Calculated properties

When Al4Gd3SmO12 (Pm) is calculated with PBE+U, the volume per atom is 10.7 A^3/atom.

When wurtzite LiBr (P63mc) is calculated with SevenNet-0+D3(BJ) (machine-learned potential), the volume per atom is 24.4 A^3/atom. When LiBr (Fm-3m) is measured, the volume is 20.81 Å³/atom (diffraction).

When GaIn3P2As2 (P3m1) is calculated with MACE-MPA-0 (machine-learned potential), the volume per atom is 26.7 A^3/atom.

We ran PBE on ordered Sn0.25Si0.25Ge0.5 (P-4m2) and found that its volume per atom is 25.6 A^3/atom.